Crystal & Symmetry & Case & Theory & Remark & Result & experimental value \\
\hline
TiNbAgAl5 & P4/mmm & - & PBEsol & - & bulk elastic modulus 121 GPa & - \\
Zr2MoPt & #225 & - & HSE06 & - & frequency of the lowest Γ-point optical mode (negative values denote imaginary frequencies) 149.2 1/cm & - \\
AsF3 & #33 & at 3 GPa & PET-MAD-S 1.6+D3(BJ) (machine-learned potential) & without LO-TO splitting & highest Γ-point phonon frequency 683 1/cm & - \\
VTaCB & #187 & - & PBEsol & - & directionally averaged resistivity–mean free path product 15.09 10⁻¹⁶ Ω m²; (ρλ)_ab 18.45 10⁻¹⁶ Ω m²; ρ × λ parallel to the c axis 11.06 10⁻¹⁶ Ω m²; νH 0.341 & - \\
BaCaCu2P2 & P-3m1 & - & HSE06 & - & bulk elastic modulus 68 GPa & - \\
V6CO2 & #162 & on the lattice of Ti6CO2 & HSE06 & - & calculated Eg 0.00 eV & - \\
V5Cu & #65 & - & PBEsol & without LO-TO splitting & highest Γ-point phonon frequency 295 1/cm & - \\
SrIn2O4 & #62 & -1.6% biaxial strain in the (001) plane & r²SCAN & - & lattice parameter a 9.693 Å; b-axis length 3.224 Å; cell length c 11.68 Å; D_calc 6.938 g/cc; mean distance to the closest neighbouring atom 2.220 Å; distance from strontium to the closest atom in its first coordination shell 2.526 Å & SrIn2O4 (Pnma): a = 9.809, b = 3.265, c = 11.449 Å (diffraction, on the paper's own axes) \\
TiRuIrIn & #216 & - & r²SCAN & - & atomic volume 15.5 A^3/atom & - \\
orthorhombic GeS & - & - & rVV10 & - & atomic volume 22.1 A^3/atom & volume 20.48 Å³/atom (diffraction) \\
LaPt3P & #99 & - & PBEsol & - & (ρλ)_ab 16.66 10⁻¹⁶ Ω m²; ρ × λ parallel to the c axis 16.38 10⁻¹⁶ Ω m²; νH 0.327; longitudinal sound speed in the polycrystalline material 4.380 km s⁻¹; polycrystalline shear wave velocity 2.221 km s⁻¹; Debye temperature ΘD from the average sound velocity 283.3 K & LaPt3P (tetragonal antiperovskite, P4/nmm): Debye temperature 218 K (ceramic, calorimetric, specific heat) \\
Heusler Pd2InMg & - & - & SCAN & - & atomic volume 16.3 A^3/atom & - \\
Sn5GeC4 & Imm2 & - & LAK & - & D(E) averaged from about 0.4 eV below to about 0.4 eV above EF 0.079 states/eV per atom & - \\
fcc Ti & - & - & PBEsol & - & lattice parameter a 4.047 Å; D_calc 4.795 g/cc; mean distance to the closest neighbouring atom 2.862 Å; mean separation ⟨d⟩ between titanium and its 12 closest neighbors 2.862 Å & Ti (fcc, Fm-3m): a = 4.02 Å (film, nanostructure, nanocrystalline, initial growth stage, ion-beam sputtered); Ti (phase not stated): density 4510 kg/m³, or 4.51 g/cm³ (100 K) \\
CaMgTl2 & #225 & - & HSE06 & - & calculated Eg 0.00 eV & - \\
Cd3STe2 & #44 & - & r²SCAN & - & atomic volume 31.6 A^3/atom & - \\